formula & symmetry & case & theory & remark & net spin moment [μB/atom] & measured \\
\hline
Pd6MnNiS8 & P2/m & +1% uniaxial strain along [100], other dimensions held & BEEF-vdW & - & 0.2 & - \\
GdAsSO2 & Cm & - & SCAN0 & - & 1.4 & - \\
Nb$_2$CoO$_6$ & P4$_2$/mnm, No. 136 & - & r²SCAN & - & 0.3 & - \\
VCdF$_6$ & Fm$\bar{3}$m, No. 225 & ferromagnetic & MGGAC & - & 0.1 & - \\
NiCo$_3$Fe$_3$Mn & P4mm, No. 99 & - & GGA-PBEsol & - & 2.2 & - \\
Rb$_2$MoOCl$_5$ & #107 & - & LAK & - & 0.1 & - \\
Heusler Co$_2$MnGe & - & (001) biaxial strain, ε = -1.6% & BLYP & - & 1.3 & unstrained Co2MnGe (Fm-3m): saturation moment per atom 1.232 μB \\
Al$_4$Co$_5$Ti$_3$ & Pmm2, No. 25 & (010) biaxial strain, ε = +1.5% & TASK & doubtful & 0.2 & - \\